DFT results

[HSE] NiAgCl2F3 [C2/c, No. 15]: calculated least direct gap = 1.55 eV
[r²SCAN] ZnCo4Fe3 [P4/mmm, No. 123]: plasma frequency = 5.83 eV, rms Fermi velocity = 4.52 ×10⁵ m/s, resistivity times mean free path = 11.8 ×10⁻¹⁶ Ω m², lowest plasma frequency = 5.77 eV, highest plasma frequency = 5.95 eV, resistivity times mean free path along best axis = 11.3 ×10⁻¹⁶ Ω m²
[r²SCAN] V2ScNaO7 [C2, No. 5]: energy above hull = 0.0 meV/atom, cohesive energy = 5.98 eV/atom, density = 3.14 g/cm³
[r²SCAN] Ta4AmNa3O12 [Amm2, No. 38]: nearest neighbours (Ta–O) = 1.97 Å, nearest neighbours (Na–O) = 2.44 Å, nearest neighbours (Am–O) = 2.60 Å
[r²SCAN] Ir2Ba3LiO9 [P63/mmc, No. 194]: calculated band gap = 0.1 eV
[r²SCAN] ZnZrO3 [R-3c]: electrons per atom (filled shells, Zn 3d) = 9.9, band centre from the valence band top (filled shells, Zn 3d) = -4.54 eV, electrons per atom (filled shells, Zr 4d) = 1.7, band centre from the valence band top (filled shells, Zr 4d) = -3.05 eV, electrons per atom (filled shells, O 2p) = 5.1, band centre from the valence band top (filled shells, O 2p) = -2.00 eV
[r²SCAN] Sn2In3Mg4 [P-1, No. 2]: resistivity times mean free path along worst axis = 14.7 ×10⁻¹⁶ Ω m²
[r²SCAN] ZnAuCa2N [P21/m, No. 11]: calculated band gap = 0.0 eV
[r²SCAN+rVV10] Sn4GaSb5 [R3m, No. 160]: electron density of states mass = 1.0 m_e, effective density of conduction states at 300 K = 2.6e+19 per cm³, distance to the next conduction band = 0.24 eV, hole mass = 0.32 m_e, hole density of states mass = 1.2 m_e, effective density of valence states at 300 K = 3.5e+19 per cm³
[r²SCAN] BiMg2CaN [P4/mmm, No. 123]: mean Bader basin volume (Ca) = 12.6 Å³, mean Bader basin volume (Mg) = 6.6 Å³, mean Bader basin volume (Bi) = 48.1 Å³, mean Bader basin volume (N) = 21.8 Å³
[r²SCAN] Ni3LiGe [Cmcm, No. 63]: colour CIELAB (L*) = 81, colour CIELAB (a*) = -1, colour CIELAB (b*) = 7, colour CIELAB (C*) = 7
[r²SCAN] Pt8NiLa3 [Cm, No. 8]: net moment = 0.0 μB/atom
[r²SCAN] LaTa4Ge2 [Cmmm]: electrons per atom (filled shells, La 5d) = 2.3, band centre from the Fermi level (filled shells, La 5d) = -2.42 eV, electrons per atom (filled shells, La 4f) = 0.2, band centre from the Fermi level (filled shells, La 4f) = -1.70 eV, electrons per atom (filled shells, Ta 5d) = 4.0, band centre from the Fermi level (filled shells, Ta 5d) = -1.92 eV
[r²SCAN+rVV10] Ag2SbTe3 [Immm]: states at the Fermi level = 0.51 per eV per atom
[r²SCAN + spin-orbit coupling] Ti6VIn [R-3m]: spin magnetisation = 0.37 T
[r²SCAN] TlBSe3 [Cc, No. 9]: shear modulus = 9.9 GPa, Young's modulus = 25.8 GPa, Poisson ratio = 0.30, density = 5.97 g/cm³, hydrostatic bulk modulus = 19.2 GPa, universal anisotropy index = 3.5
[r²SCAN] MnCr2GeN [Pmm2, No. 25]: quadrupole coupling size (Ge) = 4.93 MHz, highest NQR line (Ge) = 0.809 MHz, field gradient Vzz (N) = 0.89 ×10²¹ V/m², field gradient's asymmetry (N) = 0.65, quadrupole coupling size (N) = 0.440 MHz, highest NQR line (N) = 0.402 MHz
[r²SCAN+U] Co3(PO4)2·H2O [P21/c, No. 14]: mean Bader charge (Co) = 1.46 e, mean Bader charge (H) = 0.64 e, mean Bader charge (P) = 3.87 e, mean Bader charge (O) = -1.49 e
[r²SCAN + spin-orbit coupling] zinc(II) selenide [R3m, No. 160]: valence spin splitting = 0.00 meV, conduction spin splitting = 0.00 meV
[r²SCAN] Ga2(TeO3)3·3H2O [R3c, No. 161]: nearest neighbours (H–O) = 0.98 Å, nearest neighbours (Te–O) = 1.88 Å, nearest neighbours (Ga–O) = 1.92 Å
[r²SCAN+rVV10] LaCsTe4 [P4/nbm, No. 125]: quadrupole coupling size (La) = 10.0 MHz, highest NQR line (La) = 2.15 MHz, field gradient Vzz (Te) = 73.8 ×10²¹ V/m², field gradient's asymmetry (Te) = 0.13
[r²SCAN] monoclinic Ni4B3: interband ε2 (3 eV) = 12, interband ε2 (5 eV) = 8.1
[r²SCAN] CuPtSrAs2 [P4/nmm, No. 129]: unscreened plasma energy of free electrons = 4.09 eV, least unscreened plasma energy over polarisations = 2.74 eV, lowest plasmon = 15.06 eV, plasmonic quality −ε1/ε2 at 633 nm = 0.43, sunlight absorbed by an opaque piece = 47 %, daylight through a 10 nm film = 54 %
[r²SCAN] Ga12PtTb4 [Im-3m, No. 229]: electrons per atom (filled shells, Ga 4p) = 2.0, band centre from the Fermi level (filled shells, Ga 4p) = -3.52 eV
[r²SCAN] NbTiN2 [P4/mmm, No. 123]: plasma frequency = 9.28 eV, rms Fermi velocity = 8.79 ×10⁵ m/s, resistivity times mean free path = 5.13 ×10⁻¹⁶ Ω m², lowest plasma frequency = 9.28 eV, highest plasma frequency = 9.29 eV, resistivity times mean free path along best axis = 5.08 ×10⁻¹⁶ Ω m²; vs measured: Ti0.5Nb0.5N (alloy, Fm-3m): plasma energy 8.67 eV (film, ellipsometry)
[r²SCAN] Zr2Au2In [P4/mbm] (remark: metallic, and in good metals electrons carry most of the heat): bulk over shear modulus = 2.99, longitudinal sound speed = 4.19 km/s, transverse sound speed = 2.02 km/s, mean sound speed = 2.27 km/s, Debye temperature = 246 K, minimum lattice thermal conductivity = 0.61 W/(m K)
[r²SCAN] Ce2PoO2 [I4/mmm, No. 139]: mean Bader charge (Ce) = 1.96 e, mean Bader charge (Po) = -1.24 e, mean Bader charge (O) = -1.34 e
[r²SCAN] Al5Pd2La [Immm, No. 71]: volume = 19 Å³/atom
[r²SCAN] Co2Mg3La3 [C2/m, No. 12]: mean Bader basin volume (La) = 29.2 Å³, mean Bader basin volume (Mg) = 21.3 Å³, mean Bader basin volume (Co) = 26.2 Å³
[r²SCAN+rVV10] CrBi3Se6 [P21/m, No. 11]: mean Bader charge (Bi) = 1.12 e, mean Bader charge (Cr) = 1.25 e, mean Bader charge (Se) = -0.77 e
[r²SCAN] Sn3Sc10Sb3 [P-62m, No. 189]: states at Fermi level with spin-orbit coupling = 0.73 per eV per atom
[HSE] manganic phosphate [C2/c, No. 15]: calculated least direct gap = 3.31 eV